Simulation summary

Measurements on Cs2AgBiCl6 (Fm-3m) find a C11 of 42.8 GPa (single crystal, 293 K, Brillouin light scattering) and a C12 of 21.2 GPa (single crystal, 293 K, Brillouin light scattering). We ran LAK on cesium silver bismuth chloride double perovskite (Fm3̄m, No. 225) and found that its isotropic shear modulus is 10.0 GPa, its isotropic Young's modulus is 27.0 GPa, its isotropic Poisson's ratio is 0.347, its elastic constant C11 is 49.5 GPa, its elastic constant C12 is 19.4 GPa and its elastic constant C13 is 19.4 GPa.

Experiment gives RbTbSe2 (R-3m) a volume of 30.37 Å³/atom (153 K, diffraction). We ran r2SCAN+rVV10 on the rubidium terbium selenide RbTbSe₂ (R3̄m, No. 166) and found that its volume is 30.3 Å³/atom.

Experimentally, Si (Fd-3m) has an electronic permittivity of 12 (rounded value). When silicon is calculated with r²SCAN, the electronic permittivity is 11.7.

We ran r2SCAN+D3 on K3Cr2P3S12 (P21/c) and found that its formation energy is -0.90 eV/atom.